DFT results

We ran r²SCAN on CsInSe2 [C2/c] and found that its computed band gap is 2.52 eV. Measurements on CsInSe2 (phase not stated) find a band gap of 2.81 eV.

When MoRh2Zn [P4/mmm] is calculated with HSE06, the computed band gap is 0.00 eV.

We ran LDA (VWN) on HfZrS2Te2 [P-3m1] (+1% equibiaxial strain in (0001)) and found that its computed band gap is 0.00 eV.

We ran HSE06 on Zr4CN [I-4m2] and found that its computed band gap is 0.00 eV.

We ran optB86b-vdW on ScHf3C2S2 [P3m1] and found that its computed band gap is 0.00 eV.

We ran HISS on MgCd3S4 [P-43m] and found that its computed band gap is 3.13 eV.

When TaAu2 [P63/mmc] is calculated with LDA, the computed band gap is 0.00 eV.

When InAlP2 [P3m1] (-1.5% equibiaxial strain in (0001)) is calculated with rSCAN, the computed band gap is 1.64 eV. Experimentally, In0.5Al0.5P (zincblende random alloy, F-43m) has a smallest direct gap of 2.6 eV (film, low-temperature optical absorption).

We ran HSE06 on InAl4P4Sb [R3m] and found that its computed band gap is 0.96 eV.

When Zr6CO2 [P-31m] is calculated with MS1, the computed band gap is 0.00 eV.

We ran DD-RSH-CAM on ScAl3N4 [Pm] (under biaxial strain of +3% in the (100) plane, other dimensions fixed) and found that its computed band gap is 4.84 eV.

When In4AlAs4Sb [R3m] is calculated with evGW0@r2SCAN (remark: doubtful: the result may have an error that comes from the set-up or the analysis), the computed band gap is 0.52 eV.

We ran evGW0@r2SCAN on Ba2TeO [P4/mmm] and found that its computed band gap is 1.69 eV. Experiment gives Ba2TeO (P4/nmm) an optical gap of 3.0 eV (approximate value).

We ran HSE06 on YZnCuSi2 [I-4m2] and found that its computed band gap is 0.00 eV.

When AuBO2 [Cc] (fixed AgBO2 cell) is calculated with GW (G₀W₀@r2SCAN), the computed band gap is 2.01 eV.

We ran HISS on BeZnGe2As4 [I-42m] and found that its computed band gap is 0.75 eV.